Computed values

Compound & Space group & Case & experimental value & Method & Volume [Å³ per atom] \\
\hline
TiAl2 & #59 & - & TiAl2 (Cmmm): volume = 16.09 Å³/atom (diffraction) & r²SCAN+rVV10 & 16.3 \\
sodium auride & #225 & - & - & optPBE-vdW & 27.2 \\
wurtzite CdTe & P63mc & +0.5% uniaxial strain along [0001] & unstrained CdTe (F-43m): volume = 34.01 Å³/atom (diffraction) & HSE06 & 35.4 \\
SnGe3Si6 & Imm2 & +3% biaxial strain in the (100) plane & - & LDA & 22.3 \\